eta carbide (Fe2C), (001) surface, 4.2 Å thin film by GGA-PBEsol → magnetic moment 1.3 μB/atom
tetragonal OSeZr (space group P4/nmm, tetragonal), (100) surface, 3.6 Å thin film by r²SCAN → surface energy 0.4 J/m2
trigonal MnPdTe2 (space group P-3m1, trigonal) by MACE-MPA-0 (machine-learned potential) → shear modulus (Hill average) 12.53 GPa, Young's modulus (Hill average) 34.54 GPa, elastic constant C11 65.96 GPa, elastic constant C12 41.22 GPa, elastic constant C13 34.99 GPa, elastic constant C33 71.98 GPa
monoclinic NbO8TaV2 (space group Pm, monoclinic) by SevenNet-l3i5 (machine-learned potential) → volume 12 Å³/atom
monoclinic SSeSn2Te2 (space group Cm, monoclinic) by RPBE+D3+SOC → density of states within about 0.4 eV of the Fermi level 0.371 states/eV per atom
ZrS2 (zirconium disulfide), Vac_S^{0} defect in a sheet, 36-atom host supercell by HSE (remark: doubtful: the k-mesh, or the interpolation on it, may be too coarse) → ionization potential 5.1 eV
K2TaNbO6 (space group P4/mmm) by MACE-MPA-0 (machine-learned potential) → volume 13 Å³/atom
tetragonal FePdSi2Zr (space group I-4m2, tetragonal), (100) surface, 7.7 Å thin film by GGA-PBE (remark: doubtful) → mean distance to the nearest neighbour 2.403 Å, distance between the film's outermost nuclei 6.301 Å, shortest distance between two atoms 2.247 Å
monoclinic AsGa7Sb6 (space group Cm, monoclinic), P_Sb defect (site 3 of 6), 1-in-18 replacement by r²SCAN+rVV10 (remark: doubtful: it includes the strain energy of another functional's geometry) → substitution energy -0.4 eV
half-Heusler ErNiSb (space group F-43m) by PET-OMat-S (machine-learned potential) → volume 21 Å³/atom [experiment: volume 20.55 Å³/atom (diffraction)]
trigonal CHf2N (space group P-3m1, trigonal), Vac_Hf^{0} defect, 36-atom supercell, referenced to the pure elements by optB88-vdW (remark: doubtful: it includes the strain energy of another functional's geometry) → formation energy 6.0 eV
monoclinic NbS2Se2Sn (space group P2/m, monoclinic), freestanding sheet, layer count 1 by PBE+D3(BJ) (remark: doubtful: the cell's symmetry or starting geometry may have kept it from a lower structure) → density of states within about 0.2 eV of the Fermi level 0.469 states/eV per atom
WMoN (space group I41md), (110) surface, 6.0 Å film by GGA-PBE → calculated band gap 0.0 eV
Ni4GeSi (space group Pmn21), (100) surface, 7.5 Å film by GGA-PBEsol → work function 5.0 eV
trigonal ordered WS1.5Se0.5 (space group P3m1, trigonal), F_i^{0} defect, 24-atom host supercell by rev-vdW-DF2 → largest shift of a host atom 0.491 Å
Zr3TaSe8 (space group P2/m) by PBE+D3(BJ) → density of states within about 0.4 eV of the Fermi level 0.297 states/eV per atom
Be2Cd2Se3Te (space group Pmm2) by PBE0@PBE → calculated band gap 2.3 eV
tetragonal ordered Hf0.5Ti0.5O2 (space group P-42_1m, tetragonal), (100) surface, 4.7 Å thin film by CHGNet 0.3.0 (machine-learned potential) → surface energy 0.8 J/m2
AlB2Fe2 MAB phase by PET-OMat-S (machine-learned potential) → volume 9 Å³/atom [experiment: volume 9.28 Å³/atom (diffraction)]
monoclinic BrCl5Li6 (space group P2/m, monoclinic), Vac_Li^{0} defect (site 4 of 4), 24-atom supercell, referenced to the pure elements by GGA-PBEsol → formation energy 4.6 eV
monoclinic BiSbTe3 (space group P2/m, monoclinic), freestanding sheet, layer count 1 by PBE+D3(BJ) → hole mass (harmonic mean over directions) 0.260 m_e
4H-germanium, (10-10) surface, film thickness: 10.4 Å, termination: H by LDA → electron affinity 3.6 eV
CsCl-type AgSc, (110) surface, 7.2 Å thin film by GGA-PBEsol → calculated band gap 0.0 eV
monoclinic ordered Ge0.4Si0.6 (space group C2/m, monoclinic), (001) surface, film thickness: 5.3 Å, termination: H by LDA → electron affinity 3.3 eV